{"compound": "YAuSe2", "space_group": "Pmn21", "system": "197Au Mössbauer spectrum", "method": "r2SCAN+rVV10", "quadrupolar splitting for Au [mm/s]": -4.49, "electric field gradient Vzz at Au [×10²¹ V/m²]": -42.3, "asymmetry parameter η of the Au EFG tensor": 0.07}
{"compound": "CaRhIrSi2", "space_group": "I-4m2", "method": "DFT (r2SCAN)", "abs(CQ) for Ir [MHz]": 68.1, "highest zero-field quadrupole resonance frequency of the Ir nuclei [MHz]": 34.0}
{"compound": "Au2Ba3Zn", "space_group": "P4/mmm", "method": "DFT (r2SCAN)", "electric field gradient Vzz at Au [×10²¹ V/m²]": -4.05, "asymmetry parameter η of the Au EFG tensor": 0.00, "abs(CQ) for Au [MHz]": 53.6, "highest zero-field quadrupole resonance frequency of the Au nuclei [MHz]": 26.8}
{"compound": "Ga2IrLaRh", "space_group": "P4/nmm", "system": "193Ir Mössbauer resonance", "method": "DFT (r2SCAN)", "quadrupolar splitting for Ir [mm/s]": -2.03, "electric field gradient Vzz at Ir [×10²¹ V/m²]": -13.2, "asymmetry parameter η of the Ir EFG tensor": 0.00}
{"compound": "SiC(110) (F-43m)/Bi4Ge3O12(110) stack", "method": "r2SCAN+rVV10 with HSE06 band edges", "remark": "this method missed its lab check", "CBM of SiC relative to Bi4Ge3O12 [eV]": -0.54}
{"compound": "B4Mn2V", "space_group": "Immm", "method": "r2SCAN + SOC", "Mn orbital moment for magnetization along the a axis [μ_B]": 0.016, "orbital moment of Mn for c-axis magnetisation [μ_B]": 0.013}
{"compound": "C6H13HgNO2Se", "space_group": "P21", "method": "r2SCAN+rVV10", "electric field gradient Vzz at Hg [×10²¹ V/m²]": -81.3, "asymmetry parameter η of the Hg EFG tensor": 0.04}
{"compound": "AlCo2Nb2", "space_group": "P4/mbm", "method": "DFT (r2SCAN)", "Curie–Weiss temperature [K]": -236}
{"compound": "BaLa2", "space_group": "I4/mmm", "method": "DFT (r2SCAN)", "magnetization M [Bohr magnetons per atom]": 0.00}
{"compound": "ordered Cd0.2Zn0.8S", "space_group": "P3m1", "system": "p-type transport", "method": "r2SCAN + SOC", "Seebeck coefficient S at T = 300 K and doping concentration 1e+18 cm⁻³ [μV/K]": 512, "Seebeck coefficient S at T = 300 K and doping concentration 1e+19 cm⁻³ [μV/K]": 318, "Seebeck coefficient S at T = 300 K and doping concentration 1e+20 cm⁻³ [μV/K]": 136, "Seebeck coefficient S at T = 300 K and doping concentration 1e+21 cm⁻³ [μV/K]": 34}
{"compound": "monolayer BiOI on NbSe2", "method": "r2SCAN+rVV10 with HSE06 band edges", "remark": "this method failed a lab check: a barrier's change between two contacts, against spectra", "n-type Schottky barrier height [eV]": 0.781}
{"compound": "ordered NbTe0.5S1.5", "space_group": "Pm", "method": "r2SCAN+rVV10", "per-axis rms displacement of Nb atoms from equilibrium at 0 K [angstrom]": 0.037, "per-axis rms displacement of Te atoms from equilibrium at 0 K [angstrom]": 0.036, "per-axis rms displacement of S atoms from equilibrium at 0 K [angstrom]": 0.048}
{"compound": "SiO2 with a Hf3Re metal gate", "method": "DFT (r2SCAN)", "remark": "a learned potential made the glass; the effective work function missed its lab check", "unrelaxed work of adhesion [J m-2]": 2.449}
{"compound": "Hf3Lu4O12", "space_group": "P-1", "system": "Nb at the Hf position, 1a (0, 0, 0), allowed μi giving the lowest defect ΔHf", "method": "r2SCAN with HSE06 band edges", "defect formation energy at the valence band maximum (q = +1) [eV]": -3.70, "defect formation energy at the valence band maximum (q = 0) [eV]": 0.46, "defect formation energy at the valence band maximum (q = -1) [eV]": 5.47, "defect formation energy at the valence band maximum (q = -2) [eV]": 10.81, "defect formation energy at the valence band maximum (q = -3) [eV]": 16.19}
{"compound": "BaZn2O3", "space_group": "Immm", "system": "Al on Zn's site", "method": "r2SCAN with HSE06 band edges", "remark": "further charges may be stable", "ε(0/1+) − Ev [eV]": 3.14}
{"compound": "F8HgLi2Zn", "space_group": "C2/m", "method": "DFT (r2SCAN)", "asymmetry parameter η of the Li EFG tensor": 0.64, "electric field gradient Vzz at Hg [×10²¹ V/m²]": -7.45, "asymmetry parameter η of the Hg EFG tensor": 0.50}
{"compound": "PbSe(100)/Sr3Ti2O7(001) stack", "method": "r2SCAN+rVV10 with HSE06 band edges", "remark": "this method missed its lab check", "CBM of PbSe relative to Sr3Ti2O7 [eV]": -1.69}
{"compound": "ZrPt5Au2", "space_group": "Fmmm", "method": "DFT (r2SCAN)", "electric field gradient Vzz at Au [×10²¹ V/m²]": 6.19, "asymmetry parameter η of the Au EFG tensor": 0.24}
{"compound": "AuCuSe4", "space_group": "P21/m", "method": "GW (G0W0@HSE06)", "calculated band gap Eg [eV]": 0.61, "observed": "optical gap = 0.52 eV (roughly, at room temperature, by diffuse reflectance)"}
{"compound": "Fe3Nb2Pt", "space_group": "P63/mmc", "method": "DFT (r2SCAN)", "electric field gradient Vzz at Pt [×10²¹ V/m²]": 4.15, "asymmetry parameter η of the Pt EFG tensor": 0.00}
{"compound": "zinc-blende AgI", "system": "r2SCAN+rVV10 optimized structure", "method": "r2SCAN+rVV10 with independent particles and G0W0's gap, at 589 nm", "refr. index": 2.16, "birefringence": 0.000, "observed": "refractive index = 2.22 (sphalerite, at 589 nm); AgI (iodyrite, P63mc): size of the birefringence = 0.01 (single crystal, at 589 nm)"}
{"compound": "Mg3In13", "space_group": "P4/mmm", "method": "DFT (r2SCAN)", "energy above the convex hull [meV per atom]": 20}
{"compound": "Li3O8TiV3", "space_group": "C2/m", "method": "r2SCAN + SOC", "magnetocrystalline anisotropy constant [MJ/m³]": 0.13, "magnetic anisotropy energy (MAE) [meV per magnetic atom]": 0.040}
{"compound": "Au2MgPt", "space_group": "P4/mmm", "method": "DFT (r2SCAN)", "electric field gradient Vzz at Pt [×10²¹ V/m²]": -10.3, "asymmetry parameter η of the Pt EFG tensor": 0.00}
{"compound": "Ca5F2N4Nb", "space_group": "Amm2", "method": "DFT (r2SCAN)", "formation enthalpy [eV/atom]": -1.92}
{"compound": "CoIr4Sc5", "space_group": "P4/mmm", "method": "DFT (r2SCAN)", "elastic anisotropy (universal index)": 0.05}
{"compound": "B2CaLaNi6Pt2", "space_group": "P6/mmm", "method": "DFT (r2SCAN)", "electric field gradient Vzz at Pt [×10²¹ V/m²]": -9.95, "asymmetry parameter η of the Pt EFG tensor": 0.00}
{"compound": "NSr", "space_group": "C2/m", "system": "at T = 300 K", "method": "DFT (r2SCAN)", "κ_lat (a axis) [W/(m K)]": 2.7}
{"compound": "NaCl(100)/PbSe(100) stack", "method": "r2SCAN+rVV10 with HSE06 band edges", "remark": "this method missed its lab check", "CBM of NaCl relative to PbSe [eV]": 3.15}
{"compound": "tetragonal MoO2(100)/NbP(001)", "method": "r2SCAN+rVV10", "remark": "the work of separation and contact potential missed their lab checks", "ideal work of separation (W_sep) [J m-2]": 1.80, "contact potential difference [eV]": 1.10}
{"compound": "MgRu2Sc3", "space_group": "P4/mmm", "system": "neutral Sc-site vacancy, at (0, 0, 0.29), Wyckoff 2g, in the Sc-rich regime", "method": "DFT (r2SCAN)", "remark": "ends as Mg on Sc's site beside a vacancy of Mg", "variation of the total magnetic moment [μ_B]": 0.0}
{"compound": "CuLaMg2S4", "space_group": "Cmcm", "method": "HSE06 + SOC", "σa/τ (undoped, 900 K) [×10¹⁸ per Ω m s]": 1.9e-05, "undoped electrical conductivity over relaxation time along the b axis at 900 K [×10¹⁸ per Ω m s]": 1.7e-05, "intrinsic electrical conductivity in the c direction divided by the relaxation time at 900 K [×10¹⁸ per Ω m s]": 1.3e-05}